1. α-Mg: LDA electronic DOS in a window of about ±0.2 eV centered on the Fermi energy 0.383 states/eV per atom, Fermi velocity averaged over the Fermi surface 10.55 10⁵ m/s
2. orthorhombic GdNi8P5 [Pmmn]: PBE+U largest single-site spin moment (m_max) 6.910 Bohr magnetons
3. Co [Fm-3m]: EAM (force field) modulus of rigidity (Hill average) 59.92 GPa, Hill-averaged Young's modulus 161.4 GPa, elastic stiffness c11 213.5 GPa, elastic stiffness c12 157.4 GPa, elastic stiffness c44 99.07 GPa; vs measured: Young's modulus 199.7 GPa (β (fcc), 298 K), C11 225 GPa (298 K), C12 160 GPa (298 K), C44 92 GPa (298 K); Co (P63/mmc): shear modulus 76.3 GPa
4. La3Ga2Al2Cl [Cm]: PBEsol E_f -0.94 eV atom⁻¹
5. L12 NbZn3: PBEsol bulk modulus B_0 140 GPa
6. cubic CsAu [Pm-3m], -1.5% [111] uniaxial strain: PET-OMAD-S (machine-learned potential) volume 35.7 Å³ per atom; vs measured: unstrained CsAu (Pm-3m): volume 38.60 Å³/atom (293 K, diffraction)
7. trigonal SnPtSe4 [P-3m1]: PBE+D3(BJ) E_f -0.36 eV atom⁻¹
8. 2H-WSe2 [P63/mmc], -4.5% biaxial strain in the (0001) plane: MACE-MPA-0+D3(BJ) (machine-learned potential) E_strain 63.09 meV/atom, mean biaxial stress (tension positive) -11.62 GPa